Simulation summary

## HfSn4Se10 (#164)
LDA results
calculated bandgap: 0.32 eV

## CdZnSe2 (#33)
r²SCAN results
calculated direct band gap: 1.422 eV
observed: CdZnSe2 (alloy, F-43m): band gap 2.1 eV (experimental value quoted from Adachi's 2009 compilation)

## cadmium sulphate (#15)
GGA-PBEsol results
lowest photon energy hν with α ≥ 10 μm⁻¹: 5.040 eV
reflectivity at 589 nm: 7.947 %
index of refraction n for 589 nm light: 1.785
extinction coefficient κ (λ = 589 nm): 0.000
index of refraction n for 193 nm light: 1.978
extinction coefficient κ (λ = 193 nm): 0.387

## Ti3Ag3Au (#65)
r²SCAN results
total magnetic moment per atom: 0.10 μ_B/atom

## NbCrMo2C2N2 (P-3m1)
MACE-MPA-0 (machine-learned potential) results
remark: without LO-TO splitting
highest-frequency Γ mode without LO–TO splitting: 683 cm-1

## Sr2Mn3Bi2O2 (I4/mmm), spins alternating (100) planes
SOGGA11 results
calculated bandgap: 0.00 eV

## Hf5MoIr4 (#123)
GGA-PBEsol results
bulk modulus: 212 GPa

## WVS4 (#35)
PBEsol+DMFT results
long-time d-shell moment in the paramagnet (maximum over sites): 0.281 Bohr magnetons
largest instantaneous d-shell magnetic moment: 1.798 Bohr magnetons
mass enhancement factor: 1.207

## Ga3SbSe2Te4 (#6)
rev-vdW-DF2 results
formation energy: -0.23 eV atom⁻¹

## Hf4Ag3AuCu16 (#215), at 3 GPa
TM results
density of states within about 0.4 eV of the Fermi energy: 0.438 states/eV per atom

## gold monosulfide (#14)
rev-vdW-DF2 results
mean atomic volume: 20.4 Å^3/atom

## Fe3PtPdNi7 (#47)
BEEF-vdW results
total magnetic moment per atom: 1.14 μ_B/atom

## antifluorite lithium selenide (#225)
GW (G0W0@PBE) results
calculated direct band gap: 5.155 eV

## C2H6Cu (P21/c)
r2SCAN+D3(BJ) results
avg. NN distance at the Cu site (2 neighbors): 2.017 Å

## AlIn2GaP3Sb (#6)
HSE results
calculated bandgap: 1.11 eV

## CaFe2O4-type BaGd2O4
PBE+U results
formation energy: -3.61 eV atom⁻¹